When trigonal GaBNSb (space group P3m1, trigonal) (+2.4% biaxial strain in the (0001) plane) is calculated with DFT (LDA), the calculated band gap is 0.00 eV. We ran CAM-B3LYP on tetragonal AcAgOS (space group P4/nmm, tetragonal) and found that its calculated band gap is 4.92 eV. When Sc3Ir2Cu (space group Cmmm) is calculated with DFT (PBEsol), the calculated band gap is 0.00 eV. We ran hybrid DFT (HSE06) on cubic Sc3AlO (space group Pm-3m, cubic) and found that its calculated band gap is 0.00 eV. We ran HSE12s on hexagonal In2Ni2Te (space group P-6m2, hexagonal) and found that its calculated band gap is 0.00 eV. We ran r2SCAN+SOC on orthorhombic Ta2NbV3Mn6 (space group Cmmm, orthorhombic) and found that its calculated band gap is 0.00 eV. When Rb2TlPO4 (space group I-42m) is calculated with hybrid DFT (HSE06), the calculated band gap is 4.41 eV. We ran DFT (LDA) on CoAgTe4 (space group P2/m) (at 0.5 GPa) and found that its calculated band gap is 0.00 eV. When orthorhombic V6Mo3TiCr2 (space group Immm, orthorhombic) is calculated with hybrid DFT (HSE06), the calculated band gap is 0.00 eV. When orthorhombic Hg2Br3I (space group Pmm2, orthorhombic) is calculated with evGW0@r2SCAN, the calculated band gap is 2.62 eV. We ran rVV10 on monoclinic ZnN6 (space group P21/c, monoclinic) (-0.75% uniaxial strain along [010]) and found that its calculated band gap is 3.33 eV. When cubic Cs2NaRhF6 (space group Fm-3m, cubic) is calculated with hybrid DFT (HSE06), the calculated band gap is 4.41 eV. We ran hybrid DFT (HSE06) on InGa2AlSb4 (space group I-4) (+3% uniaxial strain along [110]) and found that its calculated band gap is 0.78 eV. We ran WC on rhombohedral TiHgSe2 (space group R3m, rhombohedral) (on the lattice of ZrHgSe2) and found that its calculated band gap is 0.00 eV. When Al0.6Ga0.4N (alloy, wurtzite, P63mc) is measured, the band gap is 4.72 eV (film, 295 K, optical transmission). When Ga2Al3N5 (space group I4/mmm) is calculated with PBE0, the calculated band gap is 4.12 eV. We ran TASK on trigonal TaWS3Te (space group P3m1, trigonal) and found that its calculated band gap is 0.00 eV. We ran PBEsol+SOC on trigonal Fe7Al2 (space group P-3m1, trigonal) (at 6 GPa) and found that its calculated band gap is 0.00 eV. Measurements on unstrained BP (F-43m) find a band gap of 2.1 eV. We ran DFT (r2SCAN) on zinc-blende BP (+3% shear strain between [110] and [001]) and found that its calculated band gap is 1.24 eV. When rhombohedral Rb5CuSbAs (space group R3m, rhombohedral) (on the lattice of Cs5CuSbAs) is calculated with ωB97X, the calculated band gap is 4.39 eV. We ran DFT (r2SCAN) on trigonal In4Al2As3Bi3 (space group P3m1, trigonal) (on the lattice of In4Al2As3Sb3) and found that its calculated band gap is 0.00 eV. When rhombohedral MoO2 (space group R3m, rhombohedral) is calculated with rMGGAC, the calculated band gap is 0.67 eV. When hexagonal ScNiSi (space group P-62m, hexagonal) (on the lattice of ScNiAl) is calculated with optPBE-vdW, the calculated band gap is 0.00 eV. We ran hybrid DFT (HSE06) on NbWAu2 (space group Pmmm) and found that its calculated band gap is 0.00 eV. When Ba3CoN2O (space group P4/mmm) is calculated with DFT (r2SCAN), the calculated band gap is 0.00 eV. We ran DFT (PBEsol) on monoclinic MgV2S6 (space group C2/m, monoclinic) (-3% biaxial strain in the (001) plane) and found that its calculated band gap is 0.64 eV. When tetragonal Zr2MoAg (space group P4/mmm, tetragonal) is calculated with r2SCAN+SOC, the calculated band gap is 0.00 eV. We ran DFT (r2SCAN) on monoclinic KLi2SbSe3S (space group Cm, monoclinic) and found that its calculated band gap is 1.80 eV. We ran DFT (PBEsol) on SnSiGe2 (space group P-4m2) (at 0.5 GPa) (remark: doubtful: the gap is so narrow that the bands may be crossed or inverted) and found that its calculated band gap is 0.02 eV. When monoclinic AsSeCl (space group C2/m, monoclinic) (at 4 GPa) is calculated with DD-PBE0, the calculated band gap is 1.37 eV. When orthorhombic CdZnSeTe (space group Pmm2, orthorhombic) (+1% biaxial strain in the (001) plane) is calculated with DFT (r2SCAN), the calculated band gap is 1.03 eV. We ran hybrid DFT (HSE06) on cubic MgZrMn4 (space group F-43m, cubic) and found that its calculated band gap is 0.00 eV. We ran r2SCANh on monoclinic SnSi3 (space group Cm, monoclinic) (+1.5% biaxial strain in the (001) plane) and found that its calculated band gap is 0.94 eV.